hexagonal CsTa12Ge3C6Se6 (space group P-62m)
functional: r2SCAN
calculated band gap: 0.00 eV

cubic CaPbS2 (space group Fd-3m), (100) slab
functional: r2SCAN+rVV10
ionization energy: 4.66 eV

triclinic GaAl4Cr2V5O18 (space group P-1)
functional: r2SCANh
formation energy: -2.87 eV/atom

monoclinic CsThPa2O3N3 (space group C2/m)
functional: r2SCAN+rVV10
shear modulus: 37 GPa
Young's modulus: 97 GPa

trigonal KIrSeS (space group P-3m1), (01-12) slab
functional: r2SCAN
surface energy: 0.61 J/m2

CuAsO2 (space group Pbcm)
functional: r2SCAN+rVV10
calculated band gap: 1.71 eV

orthorhombic Pt2GaGe (space group Pmc21)
functional: r2SCAN
density: 13.68 g/cm³
energy above competing phases: -25 meV/atom
cohesive energy: 5.14 eV/atom
states at Fermi level: 0.21 per eV per atom

rhombohedral Sr4IrO6 (space group R-3c)
functional: HSE06
calculated band gap: 1.39 eV

FrRbS (space group P-62m)
functional: rev-vdW-DF2
calculated band gap: 1.48 eV

cubic LiMnIrSb (space group F-43m)
functional: r2SCAN
bulk modulus: 134 GPa

tetragonal Sc3RuBr4 (space group I4/m), (100) slab
functional: r2SCAN+rVV10
surface energy: 0.13 J/m2

SrNd2Ga2O7 (space group P42/mnm), (112) surface
functional: r2SCAN
surface energy: 1.40 J/m2

tetragonal barium tungsten oxide
functional: r2SCANh
net magnetic moment: 0.00 μB/atom

trigonal Hf3B3Sb2 (space group P-3m1)
functional: r2SCAN
density: 10.51 g/cm³
energy above competing phases: 148 meV/atom
cohesive energy: 6.04 eV/atom
states at Fermi level: 0.31 per eV per atom

rhombohedral lithium hydrogen fluoride (space group R-3m), (01-12) slab
functional: r2SCAN
surface energy: 0.25 J/m2

orthorhombic Ca5Bi2O2 (space group Imma)
functional: r2SCAN
formation energy: -1.99 eV/atom

o-Ni4B3
functional: r2SCAN
volume: 8.2 Å³/atom
expt.: volume 8.36 Å³/atom (diffraction)

Li2Mg10N3F13 (space group I4/mmm)
functional: r2SCAN+rVV10
formation energy: -2.94 eV/atom

BaMo3(OH)S3 (space group P21/m)
functional: r2SCAN, with faces that a learned potential relaxed and DFT didn't
formation energy of a 5 nm particle, from slabs that a learned potential relaxed and DFT didn't: -1.189 eV per atom

monoclinic TaCo (space group C2)
functional: r2SCAN
formation energy: -0.09 eV/atom

cubic BaAgAsS3 (space group P213)
functional: r2SCAN
volume: 31.4 Å³/atom

monoclinic arsenic dioxide (space group P21)
functional: r2SCAN+rVV10
density: 4.16 g/cm³
energy above competing phases: 53 meV/atom
cohesive energy: 4.15 eV/atom

tetragonal Zr6Pd2Hg (space group I4/mmm)
functional: r2SCAN
net magnetic moment: 0.00 μB/atom

rhombohedral Hf4OsIrPd2Sn2AsTe (space group R3m), (0001) slab
functional: r2SCAN
remark: may be polar
surface energy: 1.51 J/m2